{"formula": "Ti3Nb2Pd", "sg": "No. 123", "xc": "PET-MAD-S 1.6 (machine-learned potential)", "E_f [eV atom⁻¹]": -0.19}
{"formula": "Si2Te3", "sg": "No. 166", "case": "lattice fixed to that of Ge2Te3", "xc": "HSE06 hybrid DFT", "density of states within about 0.2 eV of the Fermi energy [states/eV per atom]": 0.413}
{"formula": "ScCdNi4", "sg": "No. 216", "case": "lattice fixed to that of ScMnNi4", "xc": "DFT (PBEsol)", "calculated band gap [eV]": 0.00}
{"formula": "Rb3I2Cl", "sg": "No. 63", "xc": "HSE06 hybrid DFT", "density [g/cm3]": 3.236, "average distance from each atom to its closest neighbor [Å]": 3.519, "lattice constant a [Å]": 15.02, "b-axis length [Å]": 8.587, "unit-cell parameter c [Å]": 8.686, "average nearest-neighbor distance around I (CN = 6) [Å]": 3.675}
{"formula": "Zr3S5Te", "sg": "No. 156", "xc": "r²SCAN+rVV10", "remark": "without LO-TO splitting", "maximum zone-center phonon frequency (no LO-TO splitting) [cm-1]": 341}
{"formula": "Ba2ScO3F", "sg": "P4/nmm", "case": "-2.4% uniaxial strain along [001], other dimensions held", "xc": "HSEsol", "calculated band gap [eV]": 5.12}
{"formula": "Ca2IrH5", "sg": "No. 107", "xc": "SOGGA", "elastic tensor component C13 [GPa]": 27.89, "elastic tensor component C33 [GPa]": 114.0, "elastic tensor component C44 [GPa]": 37.60, "isotropic Poisson ratio (VRH)": 0.212, "speed of sound (longitudinal, polycrystalline) [km/s]": 4.630, "aggregate shear-wave velocity VS [km/s]": 2.799}
{"formula": "InCrO2", "sg": "No. 166", "case": "under biaxial strain of +1.5% in the (11-20) plane", "xc": "r2SCAN meta-GGA", "lowest optical-branch frequency at the BZ center (negative for an imaginary mode) [cm-1]": 69.46}
{"formula": "BiAsTe3", "sg": "Cm", "xc": "mBEEF", "remark": "doubtful: it includes the strain energy of another functional's geometry", "E_f [eV atom⁻¹]": -0.06}
{"formula": "In2Te5", "sg": "No. 87", "xc": "r2SCAN meta-GGA", "lattice constant a [Å]": 8.248, "unit-cell parameter c [Å]": 7.426, "density [g/cm3]": 5.704, "average distance from each atom to its closest neighbor [Å]": 2.865}
{"formula": "Sc6Lu2InS3", "sg": "No. 12", "xc": "r2SCAN meta-GGA", "calculated band gap [eV]": 0.00}
{"formula": "TaCu3", "sg": "Pm-3m", "xc": "HSE12", "lowest optical-branch frequency at the BZ center (negative for an imaginary mode) [cm-1]": 87.15}
{"formula": "TiO2-B", "case": "[001]–[010] shear strain: +1.5%", "xc": "GFN1-xTB (tight binding)", "energy difference ΔE with respect to the unstrained lattice [meV per atom]": 0.521, "shear stress [GPa]": 1.057}
{"formula": "LaAlSeS", "sg": "No. 6", "xc": "PET-OMat-S (machine-learned potential)", "average volume per atom [Å³ per atom]": 23.5}
{"formula": "YCu3Ge", "sg": "No. 99", "xc": "HSE06 hybrid DFT", "average volume per atom [Å³ per atom]": 16.7}
{"formula": "K5AuBi2", "sg": "No. 166", "xc": "MACE-MPA-0+D3(BJ) (machine-learned potential)", "E_f [eV atom⁻¹]": -0.42}
{"formula": "ScAuS2", "sg": "No. 160", "xc": "HSE06 hybrid DFT", "E_f [eV atom⁻¹]": -1.23}
{"formula": "ScNi", "sg": "No. 221", "xc": "PET-OMat-S (machine-learned potential)", "average volume per atom [Å³ per atom]": 15.8, "expt.": "volume = 15.94 Å³/atom (diffraction)"}
{"formula": "BaK2SnS2Se2", "sg": "C2", "xc": "DFT (PBEsol)", "⟨d⟩ from the K site to its 5 NNs [Å]": 3.265}
{"formula": "ordered Rb0.5K0.5O", "sg": "No. 15", "case": "ε_[001] = +2.25%, uniaxial", "xc": "DFT (PBEsol)", "average volume per atom [Å³ per atom]": 20.2}
{"formula": "MgZrCd", "sg": "No. 129", "xc": "PET-OMat-S (machine-learned potential)", "lowest optical-branch frequency at the BZ center (negative for an imaginary mode) [cm-1]": 59.54}
{"formula": "RhPdAs", "sg": "No. 129", "xc": "r²SCAN+SOC", "E_f [eV atom⁻¹]": -0.49}
{"formula": "TaAsO5", "sg": "No. 129", "case": "ε_[110] = -3.6%, uniaxial", "xc": "r2SCAN meta-GGA", "lattice constant a [Å]": 6.647, "unit-cell parameter c [Å]": 4.005, "density [g/cm3]": 6.312, "average distance from each atom to its closest neighbor [Å]": 1.712, "strain averaged over the two transverse directions [%]": 1.304}
{"formula": "Ni3Sn", "sg": "I4/mmm", "case": "-1% biaxial strain in the (110) plane", "xc": "PET-MAD-S 1.6 (machine-learned potential)", "energy difference ΔE with respect to the unstrained lattice [meV per atom]": 2.166, "mean biaxial stress (tension positive) [GPa]": -2.801}
{"formula": "CdGaPSe", "sg": "No. 160", "xc": "GAM", "hole effective mass mh* harmonically averaged over directions [m₀]": 0.183, "isotropic shear modulus μ (Hill approximation) [GPa]": 29.35, "Young's modulus E in the Hill approximation [GPa]": 74.19, "elastic tensor component C11 [GPa]": 93.07, "elastic tensor component C12 [GPa]": 29.37}
{"formula": "BaMgAg2", "sg": "No. 166", "xc": "HSE06 hybrid DFT", "calculated band gap [eV]": 0.00}
{"formula": "Y3Rh2Ag", "sg": "No. 123", "xc": "PET-OMAD-S (machine-learned potential)", "remark": "without LO-TO splitting", "maximum zone-center phonon frequency (no LO-TO splitting) [cm-1]": 185}
{"formula": "ordered Sn0.75Si0.25O2", "sg": "No. 143", "xc": "HSE06+BSE", "binding energy of the lowest Q = 0 exciton [eV]": 1.312, "lowest bright exciton energy [eV]": 3.159, "real part of the complex refractive index at 589 nm with excitonic effects": 1.714}
{"formula": "CsRbK2Cd4As4", "sg": "No. 12", "xc": "r2SCAN meta-GGA", "bulk modulus [GPa]": 29}
{"formula": "Al2Ga2TiO8", "sg": "C2/m", "xc": "DFT (PBEsol)", "average volume per atom [Å³ per atom]": 10.8}
{"formula": "HfTaAl2", "sg": "No. 65", "xc": "r²SCAN+rVV10", "density of states within about 0.2 eV of the Fermi energy [states/eV per atom]": 0.520, "average vF [10⁵ m/s]": 5.416}
{"formula": "Ga5Al3Sb4As4", "sg": "No. 38", "case": "ε_[100] = +3%, uniaxial", "xc": "r2SCAN meta-GGA", "remark": "without LO-TO splitting", "maximum zone-center phonon frequency (no LO-TO splitting) [cm-1]": 339}